With DFT-r2SCAN, we obtain for Pd3B (space group Pnma) a mean atomic volume of 13 A^3/atom. When it is measured, the volume is 12.49 Å³/atom (diffraction). Calculations on orthorhombic Fe₄Si₂Zr (space group No. 58) with DFT-r2SCAN yield a mean atomic volume of 13 A^3/atom. Calculations on cubic Al₂Lu₃Ni₆ (space group No. 229) with DFT-r2SCAN yield a mean atomic volume of 15 A^3/atom. Calculations on hexagonal Al₃C₅Zr₃ (space group No. 194) with DFT-r2SCAN yield a mean atomic volume of 12 A^3/atom. With DFT-r2SCAN, we obtain for orthorhombic SeSi₂ (space group No. 40) a mean atomic volume of 22 A^3/atom. With r²SCAN+rVV10, we obtain for triclinic N₄SnSr₄ (space group No. 2) a mean atomic volume of 19 A^3/atom. Calculations on pseudobrookite cobalt dititanate with r²SCANh yield a mean atomic volume of 11 A^3/atom. Calculations on alpha-sodium trioxovanadate(V) (space group No. 15) with DFT-r2SCAN yield a mean atomic volume of 14 A^3/atom. In the lab, NaVO3 (Cc) shows a volume of 13.74 Å³/atom (diffraction).